{"compound": "rutile SnO2", "space_group": "P42/mnm", "system": "+1.2% biaxial strain in the (001) plane", "method": "PBEsol", "volume per atom [Å^3/atom]": 12.4, "experiment": "unstrained SnO2 (P42/mnm): volume = 11.91 Å³/atom (diffraction)"}
{"compound": "TiTaCAl", "space_group": "R3m", "system": "-1.5% uniaxial strain along [11-20]", "method": "PBE", "length of lattice vector c [Å]": 21.18, "ρ_calc [g/cc]": 7.825, "average nearest-neighbour interatomic distance [Å]": 2.317, "minimum distance from C to its nearest neighbors [Å]": 2.096, "longest C–X distance (X = first-shell neighbor) [Å]": 2.186, "average Poisson strain [%]": 0.345}
{"compound": "lead tin selenide (Pb₄Sn₃Se₇)", "space_group": "R3̄m", "system": "-1% biaxial strain in the (0001) plane", "method": "vdW-DF", "volume per atom [Å^3/atom]": 31.0}
{"compound": "Hf2Br3Cl3", "space_group": "Cm", "system": "+2% biaxial strain in the (001) plane, other dimensions held", "method": "PBE+D3(BJ)", "average nearest-neighbour interatomic distance [Å]": 2.546, "minimum distance from Cl to its nearest neighbors [Å]": 2.467, "longest Cl–X distance (X = first-shell neighbor) [Å]": 2.571}
{"compound": "B3N2P", "space_group": "Cm", "system": "+2.4% uniaxial strain along [010]", "method": "PBEsol", "harmonic mean of the directional hole effective masses [m0]": 0.553, "energy difference ΔE with respect to the unstrained lattice [meV atom⁻¹]": 7.550, "axial stress under uniaxial loading (tensile positive) [GPa]": 13.06}
{"compound": "L12 ScIn₃", "method": "PBEsol", "electronic DOS in a window of about ±0.2 eV centered on the Fermi energy [states/eV per atom]": 0.491, "modulus of rigidity (Hill average) [GPa]": 26.85, "isotropic Young's modulus in the Voigt–Reuss–Hill (VRH) scheme [GPa]": 70.86, "elastic stiffness coefficient c11 [GPa]": 102.4, "elastic stiffness coefficient c12 [GPa]": 46.88, "elastic stiffness coefficient c44 [GPa]": 26.28}
{"compound": "Cd3BiSbAs2", "space_group": "P-6m2", "method": "PET-OMat-S (machine-learned potential)", "volume per atom [Å^3/atom]": 35.2}
{"compound": "titanium molybdenum sulfide (TiMoS₄)", "space_group": "P6̄m2", "system": "on the lattice of MoWS4", "method": "PBE+D3(BJ)", "remark": "doubtful", "electronic DOS in a window of about ±0.2 eV centered on the Fermi energy [states/eV per atom]": 0.153}
{"compound": "zirconium tin selenide (ZrSnSe₄)", "system": "two-dimensional (2D) nanosheet, on the lattice of TiSnSe4", "method": "PBEsol", "E_vac − EF [eV]": 5.63}
{"compound": "titanium niobium tin antimonide (Ti₃Nb₃SnSb)", "space_group": "R3", "method": "PBE", "electronic DOS in a window of about ±0.2 eV centered on the Fermi energy [states/eV per atom]": 1.399}
{"compound": "cobalt nickel silicide (CoNi₂Si₆)", "space_group": "P3̄m1", "system": "-1.5% biaxial strain in the (0001) plane", "method": "TPSS", "theoretical bandgap energy [eV]": 0.00}
{"compound": "magnesium zinc oxide (MgZnO₂)", "space_group": "R3̄m", "method": "PBE", "volume per atom [Å^3/atom]": 9.9}
{"compound": "NiAs-type MnTe", "system": "-4.5% uniaxial strain along [0001], other dimensions held", "method": "LDA", "remark": "doubtful", "electronic DOS in a window of about ±0.2 eV centered on the Fermi energy [states/eV per atom]": 0.456}
{"compound": "Sn3SSeTe", "space_group": "P3m1", "method": "LDA", "volume per atom [Å^3/atom]": 26.0}
{"compound": "gallium aluminum nitride (Ga₂AlN₃)", "space_group": "P3m1", "system": "P3m1 order with 33% unlike pairs", "method": "PBE", "remark": "doubtful: it includes the strain energy of another functional's geometry", "E_f [eV per atom]": -0.79}
{"compound": "zinc gold indium oxide (ZnAuInO₄)", "space_group": "R3m", "method": "MACE-MPA-0 (machine-learned potential)", "remark": "without LO-TO splitting", "highest phonon wavenumber at q = 0 (without LO–TO splitting) [cm-1]": 569}
{"compound": "tungsten molybdenum sulfide (WMoS₄)", "system": "two-dimensional (2D) nanosheet, on the lattice of WMoSe4", "method": "PBE", "EA [eV]": 4.77}
{"compound": "potassium scandium oxide (KScO₂)", "space_group": "R3̄m", "system": "+3% uniaxial strain along [1-100]", "method": "LDA", "energy difference ΔE with respect to the unstrained lattice [meV atom⁻¹]": 7.771, "axial stress under uniaxial loading (tensile positive) [GPa]": 6.324}
{"compound": "CdAl₂Se₂Te₂", "space_group": "Ama2", "system": "C2 order with 50% unlike pairs", "method": "optB88-vdW", "harmonic mean of the directional hole effective masses [m0]": 0.294}
{"compound": "yttrium gallium aluminum nitride (YGaAlN₃)", "space_group": "Imm2", "method": "MACE-MPA-0 (machine-learned potential)", "E_f [eV per atom]": -0.84}
{"compound": "tantalum tungsten rhenium sulfide (TaW₂ReS₈)", "space_group": "P2/m", "method": "optB88-vdW", "E_f [eV per atom]": -0.81}
{"compound": "Li2SrSiO4", "space_group": "P3121", "system": "+1.12% shear strain between [11-20] and [1-100]", "method": "HSE06@PBE", "theoretical bandgap energy [eV]": 6.48}
{"compound": "O3-NaCoO₂", "space_group": "R3̄m", "system": "at 20 GPa", "method": "SCAN", "remark": "doubtful", "conduction-band effective mass [m0]": 1.18}
{"compound": "lanthanum lutetium tantalum oxide (LaLuTa₂O₈)", "space_group": "P2", "method": "MACE-MPA-0 (machine-learned potential)", "lowest optical-branch frequency at the BZ center (negative for an imaginary mode) [cm-1]": 16.62}